hambergite (Be₂(BO₃)(OH)) by HSE06 hybrid DFT → static dielectric constant 4.6
orthorhombic SnS in Pnma by DFT (PBEsol) → static dielectric constant 44.9; vs experimental value: static permittivity = 32 (orthorhombic, distorted NaCl)
CsCl-type CsI in Pm-3m by revPBE+D3 → static dielectric constant 7.9; vs experimental value: static permittivity = 6.31 (298 K, at 1.6 kHz)
olivine-type LiMgPO₄ by r²SCANh → static dielectric constant 7.0; vs experimental value: static permittivity = 6.4 (ceramic, sintered at 950 °C)
BiMg₂VO₆ in Pnma by HSE06 hybrid DFT → static dielectric constant 11.7
KTiO(AsO4) in Pna21 by BLYP → static dielectric constant 18.6; vs experimental value: static permittivity = 18
corundum-type Mg₄Ta₂O₉ in P-3c1 by HSE06 hybrid DFT → static dielectric constant 12.1; vs experimental value: static permittivity = 11.5 (corundum-type, ceramic, at microwave frequencies)
chalcopyrite ZnGeP2 in I-42d by r2SCAN meta-GGA → static dielectric constant 12.1; vs experimental value: static permittivity = 11.48 (chalcopyrite)
NaCl-type LiH by r²SCAN0 → static dielectric constant 13.0; vs experimental value: static permittivity = 12.9 (table mostly at 300 K)
Ba2ZnSi2O7 in C2/c by DFT (PBEsol) → static dielectric constant 9.8; vs experimental value: static permittivity = 7.5 (ceramic, microwave frequency)
orthorhombic CsPbBr₃ by BLYP → static dielectric constant 75.6; vs experimental value: static permittivity = 20.5 (MHz dielectric measurement)
rock-salt RbI in Fm-3m by HSE06+D3 → static dielectric constant 4.6; vs experimental value: static permittivity = 4.91 (NaCl type)
ZnTe in F-43m by DFT (PBE) → static dielectric constant 12.1; vs experimental value: static permittivity = 9.7 (zincblende, 300 K)
BaGa₂Ge₂O₈ in P2₁/c by r²SCAN0 → static dielectric constant 6.8; vs experimental value: static permittivity = 7 (P21/a, ceramic, at ~13 GHz, 98% dense)
ZrO2 in P42/nmc by r²SCAN+D4 → static dielectric constant 53.2; vs experimental value: static permittivity = 26 (tetragonal, ceramic, 298 K, at 100 kHz)
chalcopyrite CuGaS₂ by HSE06 hybrid DFT → static dielectric constant 8.8; vs experimental value: static permittivity = 7.6